Simulation summary

crystal; symmetry; case; theory; remark; result; lab value
Ba24Sb7(BO3)8F; Cm; -; HSEsol; -; E_f -2.49 eV/atom; -
NaMn11Ge11O32(CO4); P1; -; HSE06; the magnetic order is undecided; net magnetization 0.07 μB/atom; -
Li17MnTiTa17O36; Cm; -; r2SCAN; -; E_f -2.56 eV/atom; -
HfCo2Si2; I4/mmm; elements: metals; r2SCAN; -; lowest antisite pair formation energy 2.74 eV; -
BaCaCdGa2GeO8; P3; -; a hybrid's calculation of manganese's light (HSE06 ΔSCF on r²SCAN+U's structure, scaled to measurement); -; photon energy of Mn(II) emission 2.25 eV; -
Cd2TeS; R3m; -; r²SCAN+rVV10; -; E_f -0.60 eV/atom; -
AlB2-type yttrium disilicide; -; -; r²SCAN+rVV10; -; E_f -0.58 eV/atom; -
Ti3Sn2B4; P-3m1; -; r2SCAN; -; volume per atom 12.7 Å³/atom; -
Cs2MgBr4; I4/mmm; neutral Br vacancy; r²SCAN+rVV10; -; "E_vac (most electronegative element) 4.12 eV; change in net magnetic moment per vacancy 1 Bohr magnetons"; -
CoGaSn; F-43m; (3 1 1) face, no spin; r2SCAN; -; surface energy σ 1.32 J m⁻²; -
Y3SiTe6; C2/m; element: Te; r²SCAN+D4; -; surface tellurium vacancy formation energy 2.33 eV; -
In2Ga3AlAs6; P1; -; r²SCAN+rVV10; -; bulk modulus B_0 70 GPa; -
Na17CaMg18RhBi17; Pmm2; -; HSE06; -; theoretical VBM–CBM gap 0.11 eV; -
TlPSeS2; Immm; -; r²SCAN+rVV10; -; volume per atom 25.2 Å³/atom; -
MAX-phase Hf2SnN; -; (10-12) face; r2SCAN; -; surface energy σ 1.45 J m⁻²; -
KCo4Si8; P-3m1; -; r2SCAN; -; bulk modulus B_0 104 GPa; -
PtGaSi; P4/nmm; -; r2SCAN; -; bulk modulus B_0 142 GPa; -
α-quartz GeO2; P3221; -; r2SCAN; -; "mass density 4.26 g/cm³; energy relative to competing phases 58 meV atom⁻¹; E_coh 4.95 eV/atom"; density 4.25 g/cm³ (hexagonal, 298 K), cohesive energy 4.9094 eV per atom (hexagonal, 0 K)
Cs2KCu44Ag6; P3; -; r2SCAN; -; "mass density 7.01 g/cm³; energy relative to competing phases 36 meV atom⁻¹; E_coh 3.56 eV/atom; DOS(E_F) 0.32 per eV per atom"; -
Zr4Ge5As; Cmcm; -; r2SCAN; -; volume per atom 18.7 Å³/atom; -
Au2Ti4N3; P-3m1; -; r²SCAN, Reuss's bound at 300 K; -; r2SCAN-calculated K_Reuss at 300 K 196.7 GPa; -
CaCd3Sb4O14; R-3m; -; r²SCAN+rVV10; -; E_f -1.81 eV/atom; -
CuAl4P7; I4_1/a; -; r²SCAN+rVV10; -; "G-modulus 42 GPa; Young's modulus 110 GPa"; -
TiSi2O6; C2/c; start: r²SCAN; G0W0@r²SCAN; -; "smallest direct energy gap from single-shot GW with r²SCAN orbitals and eigenvalues 6.37 eV; energy of the minimum direct gap above E_g in r²SCAN-based G₀W₀ 0.03 eV"; -
MgSnO2(OH)2; P21/c; (001) surface, against: CdTe; r²SCAN+rVV10; -; "semilocal ionization energy 6.90 eV; depth of the conduction band minimum below the vacuum level in semilocal DFT 3.26 eV"; -
Ni2SnTe3; P2_1; (0 0 1) face, sites: 1; RPA, on RPBE's structures; -; "E_ads(H) from the RPA 0.07 eV; adsorption energy of CO in the random phase approximation -0.62 eV; adsorption energy difference (H minus CO) in the random phase approximation 0.68 eV"; -
C15 CaIr2; Fd-3m; -; r2SCAN; -; "G-modulus 73 GPa; Young's modulus 193 GPa"; -
K2PdAs2; Cmcm; -; r²SCAN+rVV10; -; bulk modulus B_0 25 GPa; -
CuIn(CO3)2; R-3; -; HSE06; -; volume per atom 10.8 Å³/atom; -
Fr2HgO2; I4/mmm; -; r²SCAN+rVV10; -; net magnetization 0.00 μB/atom; -
monoclinic Gd2MoO6; -; -; r2SCAN; -; "G-modulus 55 GPa; Young's modulus 142 GPa"; -
Na2SrHf2N4; R-3m; -; r2SCAN; -; volume per atom 15.9 Å³/atom; -